ordered CuBr0.5Cl0.5 (P-4m2) | DFT (PBEsol) | mean atomic volume: 20.1 A^3/atom
ordered Si0.5Ge0.5 (P1) | DFT (PBE) | mean atomic volume: 19.9 A^3/atom
Al4PSbAs2 (Pm) | RPBE | mean atomic volume: 24.9 A^3/atom
Sb4SSe2Te3 (Cm) | PBE+D3(BJ) | mean atomic volume: 28.3 A^3/atom
ZrTi2N3 (P2/m) | MACE-MPA-0 (machine-learned potential) | mean atomic volume: 10.6 A^3/atom
Li2Au5 (C2/m) | PET-OMAD-S (machine-learned potential) | mean atomic volume: 15.9 A^3/atom
Ga5P2As2Sb (R3m) | DFT (PBE) | mean atomic volume: 23.7 A^3/atom
MnCu5 (P2/m) | SevenNet-0 (machine-learned potential) | mean atomic volume: 12.0 A^3/atom
Y2ScAlO6 (R3) | r2SCAN meta-GGA | mean atomic volume: 11.5 A^3/atom
K2PdAs2 (Cmcm) | DFT (PBEsol) | mean atomic volume: 27.5 A^3/atom
α-quartz-type gallium orthoarsenate | r2SCAN meta-GGA | mean atomic volume: 13.8 A^3/atom; vs measured: volume = 13.63 Å³/atom (293 K, diffraction)
cubic perovskite barium tin oxide | DFT (PBE) | mean atomic volume: 14.5 A^3/atom; vs measured: volume = 13.87 Å³/atom (diffraction)
ordered WSe1.5S0.5 (Cm) | PET-OMAD-S+D3(BJ) (machine-learned potential) | mean atomic volume: 18.3 A^3/atom
SiTeS (I2_12_12_1) | DFT (PBEsol) | mean atomic volume: 27.4 A^3/atom
MnFeNi (P3m1) | MEAM (force field) | mean atomic volume: 11.7 A^3/atom
Pd6NiPtGe4Si4 (Cm) | MACE-MPA-0 (machine-learned potential) | mean atomic volume: 15.3 A^3/atom
Ge2PBr (Pmn2_1) | rev-vdW-DF2 | mean atomic volume: 23.4 A^3/atom
MgYTl (P-62m) | MACE-MPA-0 (machine-learned potential) | mean atomic volume: 25.8 A^3/atom; vs measured: volume = 24.92 Å³/atom (diffraction)
Cd2In3GaO8 (R-3m) | MACE-MPA-0+D3(BJ) (machine-learned potential) | mean atomic volume: 13.5 A^3/atom
ZrSiGe2O8 (P2/m) | rigid-ion Morse (force field) | mean atomic volume: 10.0 A^3/atom
NiSi (Pmmn) | MACE-MPA-0 (machine-learned potential) (remark: doubtful: it relaxed to a cell whose proportions differ from the given one's by over 8%) | mean atomic volume: 11.5 A^3/atom; vs measured: NiSi (Pnma): volume = 12.10 Å³/atom (diffraction)
Hf3ZrS4Se4 (Pm) | PBE+D3(BJ) | mean atomic volume: 23.1 A^3/atom
silicon dioxide (I4_1/amd) | DFT (PBEsol) | mean atomic volume: 8.7 A^3/atom; vs measured: SiO2 (P3221): volume = 12.54 Å³/atom (diffraction)
Na7LiSe4 (P-43m) | DFT (PBE) | mean atomic volume: 25.8 A^3/atom